Formula, Space group, Case, Method, Remark, Result, experiment
Al3CoLu2, #194, -, DFT-PBE, -, a 5.418 Å; lattice parameter c 8.480 Å, -
monoclinic sodium hydroxide, #11, under biaxial strain of -1% in the (001) plane, DFT-PBEsol, -, a 3.373 Å; lattice parameter b 3.336 Å; lattice parameter c 5.684 Å; mass density 2.170 g/cm3; average nearest-neighbor distance 1.422 Å; minimum first-shell distance around H 0.977 Å, unstrained NaOH (Cmcm): density = 2.03 g/cm³
NiCo6Y3C2, #194, -, DFT-PBE, -, a 5.069 Å; lattice parameter c 13.83 Å, -
TaW2N3, R32, -, DFT-r2SCAN, -, a 5.008 Å; lattice parameter c 8.644 Å; mass density 15.67 g/cm3; average nearest-neighbor distance 2.202 Å; minimum first-shell distance around N 2.202 Å; distance from nitrogen to the furthest atom in its first coordination sphere 2.208 Å, -
AlNb4SiC2, #6, at 20 gigapascals, DFT-PBEsol, -, a 4.642 Å; lattice parameter b 2.999 Å; lattice parameter c 7.376 Å; mass density 7.364 g/cm3; average nearest-neighbor distance 2.171 Å; mean first-shell distance ⟨R⟩ for the Nb site 2.175 Å, -
Al3Ag, #12, under biaxial strain of -1.6% in the (001) plane, DFT-PBEsol, -, a 18.22 Å; lattice parameter b 2.875 Å; lattice parameter c 4.917 Å; mass density 4.894 g/cm3; average nearest-neighbor distance 2.760 Å; minimum first-shell distance around Al 2.754 Å, -
MgSnSiGeN4, #8, under biaxial strain of -1% in the (001) plane, DFT-r2SCAN, -, a 8.692 Å; lattice parameter b 5.435 Å; lattice parameter c 5.022 Å; mass density 4.992 g/cm3; average nearest-neighbor distance 1.841 Å; minimum first-shell distance around Mg 2.077 Å, -
manganese dioxide, #227, -, DFT-r2SCAN, not the ground state, a 8.045 Å; mass density 4.435 g/cm3; average nearest-neighbor distance 1.905 Å, "a = 8.029 Å (spinel (λ)); MnO2 (pyrolusite, P42/mnm): density = 5.03 g/cm³ (298 K)"
Sn3TiS5Se3, #156, -2.4% axial strain in the [1-100] direction, PBE+D3(BJ), -, a 3.597 Å; lattice parameter c 23.61 Å; mass density 4.956 g/cm3; minimum first-shell distance around Sn 2.548 Å; distance from tin to the furthest atom in its first coordination sphere 2.675 Å; avg. transverse strain εT 0.617 %, -
TbMn6Pb6, P6/mmm, -, DFT-PBE, -, a 5.734 Å; lattice parameter c 9.575 Å, -
MoSnS4, #187, -, rev-vdW-DF2, -, a 3.386 Å; lattice parameter c 12.08 Å; mass density 4.747 g/cm3; average nearest-neighbor distance 2.512 Å; minimum first-shell distance around Sn 2.557 Å; distance from tin to the furthest atom in its first coordination sphere 2.557 Å, -
H2TaNbSe6, #225, at 4 gigapascals, DFT-r2SCAN, -, a 9.818 Å; mass density 5.262 g/cm3; average nearest-neighbor distance 2.655 Å; avg. NN distance at the H site (12 neighbors) 3.471 Å, -
PtK2C2, #164, -, DFT-PBE, -, a 5.216 Å; lattice parameter c 5.221 Å; mass density 4.013 g/cm3; average nearest-neighbor distance 2.129 Å, "a = 5.094, c = 5.227 Å (4 K, neutron powder diffraction)"
Hg4SSe3, P3m1, -1.2% biaxial strain in the (0001) plane, DFT-r2SCAN, -, a 4.280 Å; lattice parameter c 14.34 Å; mass density 7.818 g/cm3; average nearest-neighbor distance 2.629 Å; minimum first-shell distance around Hg 2.563 Å; distance from mercury to the furthest atom in its first coordination sphere 2.682 Å, -
Ga2Te2ClI, -, sheet, DFT-PBEsol, -, a 4.120 Å; lattice parameter b 5.842 Å; average nearest-neighbor distance 2.464 Å; vertical height h between the lowest and highest atoms 5.582 Å; minimum first-shell distance around Ga 2.208 Å; distance from gallium to the furthest atom in its first coordination sphere 2.655 Å, -
Hf2InSc2N5, #166, at 12 gigapascals, DFT-PBE, -, a 3.171 Å; lattice parameter c 41.95 Å; mass density 8.618 g/cm3; average nearest-neighbor distance 2.225 Å; minimum first-shell distance around Hf 2.088 Å; distance from hafnium to the furthest atom in its first coordination sphere 2.294 Å, -
VAuBa4O6, #63, -, PBE+U, -, a 12.86 Å; lattice parameter b 6.065 Å; lattice parameter c 12.12 Å, -
PdCo2Fe2, #107, -, DFT (LDA), -, a 2.700 Å; lattice parameter c 15.56 Å; mass density 9.841 g/cm3; average nearest-neighbor distance 2.411 Å; minimum first-shell distance around Co 2.336 Å; distance from cobalt to the furthest atom in its first coordination sphere 2.768 Å, -
tolbachite (cupric chloride), #12, -, rev-vdW-DF2, -, a 6.840 Å; lattice parameter b 3.316 Å; lattice parameter c 6.532 Å; mass density 3.472 g/cm3; average nearest-neighbor distance 2.286 Å; conventional unit cell angle β 119.8 degrees, "a = 6.897, b = 3.296, c = 6.816 Å (monoclinic layered, 293 K, x-ray powder diffraction, on the paper's own axes), density = 3.4 g/cm³ (tolbachite)"
MoSnSe4, #156, at 4 gigapascals, rev-vdW-DF2, -, a 3.565 Å; lattice parameter c 11.70 Å; mass density 6.843 g/cm3; average nearest-neighbor distance 2.619 Å; avg. NN distance at the Se site (3 neighbors) 2.620 Å, -
AlZrHf, #46, -, DFT (LDA), -, a 5.185 Å; lattice parameter b 6.713 Å; lattice parameter c 6.719 Å; mass density 8.427 g/cm3; average nearest-neighbor distance 2.771 Å, -
AuHO, Aem2, -, PBE+D3(BJ), doubtful, a 4.096 Å, -
iron trigallide, #136, under biaxial strain of +1.5% in the (001) plane, DFT-PBE, -, a 6.361 Å; lattice parameter c 6.467 Å; mass density 6.728 g/cm3; average nearest-neighbor distance 2.402 Å; minimum first-shell distance around Ga 2.401 Å; distance from gallium to the furthest atom in its first coordination sphere 2.504 Å, "unstrained FeGa3 (P42/mnm): a = 6.265, c = 6.557 Å (powder X-ray diffraction with Si internal standard)"
PZT 50/50, #107, -, DFT-PBE, -, a 5.614 Å; lattice parameter c 9.279 Å; mass density 7.375 g/cm3; average nearest-neighbor distance 2.032 Å, -